Relaxed structures from a DFT study of Ir on Pb's site in PbTiO3 (P4mm)

They can include metastable forms and reference structures, such as a clean host or a free molecule. Learned potentials proposed many of the starting structures, and made any amorphous part.

A periodic cell (IrO36Pb11Ti12, charge +3, net moment 2 μB), relaxed in DD-RSH-CAM with forces of up to 0.14 eV/Å left:
60
Lattice="7.6846 -3.8423 4.4826 3.8423 7.6846 -4.4826 -3.8423 7.6846 4.4826" pbc="T T T"
Ir 4.274 7.678 -3.779
O 3.948 6.095 -2.733
Ti 5.888 5.632 -2.262
O 1.869 9.452 -0.756
O 1.869 5.922 -0.743
O 5.795 5.684 -0.56
O 1.367 1.391 -0.526
Pb 7.812 3.819 -0.026
Pb 3.898 3.934 0.149
Pb -0.029 7.695 0.126
Pb 3.77 7.691 0.135
Pb 7.704 7.696 0.084
Pb 3.912 11.442 0.197
O 9.888 3.833 1.181
O 5.792 0.023 1.615
O 7.746 2.015 1.598
O 5.742 3.844 1.612
O 7.743 5.662 1.588
O 5.809 7.661 1.599
O 2.051 -0.009 1.695
O 0.106 1.574 1.745
O 3.85 1.942 1.683
O 1.836 3.851 1.731
O 3.811 5.744 1.661
O 1.911 7.691 1.709
O 3.823 9.621 1.686
O 1.847 11.521 1.75
O -0.088 5.825 1.815
O -0.086 9.547 1.832
Ti 9.578 1.905 2.043
Ti 5.779 5.758 2.039
Ti 9.567 5.774 2.029
Ti 5.817 1.959 2.058
Ti 5.773 9.557 2.11
Ti 2.043 2.058 2.19
Ti 1.854 5.795 2.173
Ti 1.852 9.577 2.196
O 5.816 -1.763 3.831
O 5.88 1.891 3.771
O 5.857 5.832 3.757
O 5.788 9.417 3.799
O 1.974 2.027 3.898
O 1.922 5.799 3.88
O -2.5 6.293 3.944
O 1.907 9.555 3.901
Pb 3.874 7.661 4.527
Pb 7.543 0.181 4.603
Pb 3.804 3.866 4.552
Pb 7.546 7.518 4.591
Pb 0.156 7.681 4.593
O 3.877 1.892 6.08
O 5.684 3.851 6.121
O 3.881 5.804 6.101
O 1.95 3.843 6.166
O 0.023 5.744 6.211
O 5.817 -0.013 6.259
O 5.832 7.704 6.273
Ti 1.971 5.785 6.628
Ti 5.606 2.061 6.738
Ti 5.622 5.634 6.754
